Mn3Ge (manganese germanide) (P63/mmc), under 8 GPa pressure
functional: DFT-PBEsol
V/N: 11.1 Å3/atom

CuS (copper sulfide) (C2/m)
functional: TM
remark: doubtful: it relaxed to a cell whose proportions differ from the given one's by over 8%
V/N: 14.0 Å3/atom
lab value: CuS (P63/mmc): volume = 17.01 Å³/atom (diffraction)

Ga2In2P3As (I-4m2)
functional: PET-OMAD-S (machine-learned potential)
V/N: 23.4 Å3/atom

C20H14N2O8 (P-1), at 4 GPa
functional: rVV10
V/N: 8.3 Å3/atom
lab value: C20H14N2O8 (P-1) at ambient pressure: volume = 9.84 Å³/atom (296 K, diffraction)

Ca2OsBiO6 (calcium osmium bismuth oxide) (R-3)
functional: DFT-PBEsol
V/N: 13.7 Å3/atom

intermetallic Sc3Ir2Cd3 (P-62m)
functional: DFT (LDA)
V/N: 18.2 Å3/atom

In3Ga2SbAs4 (Cm)
functional: PBEsol+D3
V/N: 27.1 Å3/atom

PtNb2S6 (platinum niobium sulfide) (C2/m), +1.2% isotropic strain within the (001) plane
functional: rev-vdW-DF2
V/N: 19.6 Å3/atom

alpha-TiAu
functional: CHGNet 0.3.0 (machine-learned potential)
remark: doubtful: it relaxed to a cell whose proportions differ from the given one's by over 8%
V/N: 17.3 Å3/atom
lab value: TiAu (Pm-3m): volume = 17.23 Å³/atom (diffraction)

ordered Ba0.25Ca0.75S (Cmmm)
functional: DFT-PBEsol
V/N: 24.8 Å3/atom

La2Ni4AlSi3 (P-4m2)
functional: PET-OMat-S (machine-learned potential)
V/N: 16.5 Å3/atom

MgZn5S4Se2 (P3m1)
functional: DFT-HSE06
V/N: 21.5 Å3/atom

Au2AlGaO4 (gold aluminum gallium oxide) (R-3m)
functional: DFT-PBEsol
V/N: 11.5 Å3/atom

InAs (indium arsenide) (P63/mmc)
functional: SCAN+rVV10
V/N: 23.0 Å3/atom
lab value: InAs (F-43m): volume = 27.79 Å³/atom (diffraction)

Sr2N (strontium nitride) (R-3m)
functional: r²SCAN+D3(BJ)
V/N: 29.1 Å3/atom

double perovskite Cs2AgAuCl6 (I4/mmm)
functional: DFT-PBEsol
V/N: 28.4 Å3/atom
lab value: volume = 29.98 Å³/atom (diffraction)

La2LuScO6 (lanthanum lutetium scandium oxide) (P-6m2)
functional: MS2
V/N: 19.2 Å3/atom

YNi2B2 (yttrium nickel boride) (Fddd), +2% axial strain in the [001] direction
functional: DFT-PBEsol
V/N: 12.1 Å3/atom

CsLiTeBr4Cl2 (C2), under 2 GPa pressure
functional: DFT-PBEsol
V/N: 31.3 Å3/atom

AuCuS (gold copper sulfide) (Cmcm)
functional: MACE-MPA-0 (machine-learned potential)
V/N: 19.2 Å3/atom

perovskite SrNbNO2
functional: revPBE0
V/N: 13.0 Å3/atom

Pd3Au2In2 (C2/m)
functional: BEEF-vdW
V/N: 18.1 Å3/atom

RhPt2Cu4Ni (I4/mmm), -1% biaxial strain in the (001) plane
functional: HISS+SOC
V/N: 12.8 Å3/atom

La4PtSe3 (lanthanum platinum selenide) (Cmmm)
functional: DFT-r2SCAN
V/N: 28.6 Å3/atom

Cs2CaCd2S4 (cesium calcium cadmium sulfide) (C2/m)
functional: r²SCAN+SOC
V/N: 29.3 Å3/atom

ordered Zr0.5Ti0.5B (P21/c)
functional: DFT-PBEsol
V/N: 11.9 Å3/atom

SrAuTeF (P4/nmm)
functional: DFT-r2SCAN
V/N: 22.4 Å3/atom

intermetallic Nb10W (C2/m)
functional: DFT-PBEsol
V/N: 17.3 Å3/atom

W2Ru2Cu3Ni (Pmmm)
functional: MACE-MPA-0 (machine-learned potential)
V/N: 13.3 Å3/atom

CoCu11 (C2/m), +4.5% biaxial strain in the (010) plane
functional: MEAM (force field)
V/N: 12.5 Å3/atom

Ag4Al (R-3m)
functional: BEEF-vdW
V/N: 18.0 Å3/atom

NbSiSe (P4/nmm), +1.6% isotropic strain within the (001) plane
functional: rev-vdW-DF2
V/N: 18.5 Å3/atom